DFT results

Mg$_3$Li$_2$Rb$_2$H$_3$F$_7$ in I4mm, tetragonal
functional: HSE06
calculated smallest direct gap: 7.48 eV
calculated band gap in the presence of spin-orbit coupling: 7.46 eV

NbLiO$_3$ in Pna2$_1$, orthorhombic
functional: HSE06
calculated smallest direct gap: 4.59 eV
calculated band gap in the presence of spin-orbit coupling: 4.59 eV
density: 4.55 g/cm3
decomposition energy (negative if stable): 29 meV atom⁻¹
expt.: NbLiO3 (R3c): smallest direct gap 3.9 eV (single crystal, 298 K, direct transition), optical gap 3.85 eV (optical absorption), density 4.7 g/cm³ (single crystal, Li-deficient)